Simulation summary

1. orthorhombic In<sub>2</sub>ClI (space group No. 38), +1.5% uniaxial strain along [010]: HSE06@PBE calculated energy band gap 1.29 eV
2. hexagonal TiN (space group No. 194): DFT (PBEsol) D(E) averaged from about 0.4 eV below to about 0.4 eV above E<sub>F</sub> 0.450 states/eV per atom
3. tetragonal Cu<sub>2</sub>MnSnTe<sub>4</sub> (space group No. 121): DFT (PBEsol) D(E) averaged from about 0.2 eV below to about 0.2 eV above E<sub>F</sub> 0.258 states/eV per atom, electron spin polarization in an energy window around E<sub>F</sub> -1.61 %, maximum spin magnetic moment on a single atom 4.655 μB
4. SnRuSr2O6 (space group P4/mmm, #123): MACE-MPA-0 (machine-learned potential) stiffness matrix element C44 69.06 GPa, Poisson's ratio (Voigt–Reuss–Hill average) 0.294, longitudinal sound speed in the polycrystalline material 6.378 km/s, transverse sound velocity v<sub>t</sub> of the polycrystalline aggregate 3.446 km/s, θ<sub>D</sub> from elastic constants 483.4 K
5. PdSeS (space group P21/c), -1% uniaxial strain along [001]: rev-vdW-DF2 longitudinal stress in uniaxial tension (+) or compression (−) -0.844 GPa
6. trigonal In<sub>3</sub>As<sub>2</sub>Sb (space group No. 156), -0.75% uniaxial strain along [11-20]: PET-OMat-S (machine-learned potential) atomic volume 31.8 A^3/atom
7. body-centered cubic Ni: DFT-LDA D(E) averaged from about 0.2 eV below to about 0.2 eV above E<sub>F</sub> 1.810 states/eV per atom, average Fermi velocity 2.736 10⁵ m/s, electron spin polarization in an energy window around E<sub>F</sub> -25.72 %, maximum spin magnetic moment on a single atom 0.335 μB [experiment: Ni (Fm-3m): ordered moment = 0.6 μB (for Ni, reduced to saturation at 0 K)]
8. tetragonal FePt<sub>2</sub>Ni<sub>9</sub> (space group No. 123), +2% uniaxial strain along [001], other dimensions held: DFT (PBE) net spin moment 0.80 Bohr magnetons per atom
9. PtNiGeSi (space group Pmc21), +1.5% shear strain between [001] and [100]: MACE-MPA-0 (machine-learned potential) energy relative to the unstrained structure 0.790 meV/atom, shear component of the stress tensor 1.166 GPa
10. trigonal B<sub>2</sub>NP (space group No. 164): PET-OMat-S (machine-learned potential) atomic volume 7.8 A^3/atom
11. rhombohedral Bi<sub>2</sub>RuFeO<sub>6</sub> (space group No. 146): WC D(E) averaged from about 0.2 eV below to about 0.2 eV above E<sub>F</sub> 0.610 states/eV per atom, electron spin polarization in an energy window around E<sub>F</sub> 35.43 %, maximum spin magnetic moment on a single atom 3.660 μB
12. AsSbSeTe<sub>2</sub>, atomically thin sheet, +6% biaxial strain in its plane: HSE06 hybrid DFT (remark: doubtful) CBM depth below vacuum 5.20 eV